Calculated properties

| crystal | symmetry | system | functional | result | experiment |
|---|---|---|---|---|---|
| InGa$_{3}$O$_{6}$ | No. 8 | +4.5% biaxial strain in the (010) plane | GFN1-xTB (tight binding) | energy relative to the unstrained structure 31.04 meV/atom; ⟨σ$_{∥}$⟩ (tension positive) 8.608 GPa | - |
| CePdGa$_{6}$ | No. 123 | - | WC | magnetization M 0.1 Bohr magnetons per atom | saturation moment per atom 0.1375 μB (layered tetragonal, single crystal, in a saturating field, 2 K, SQUID magnetization) |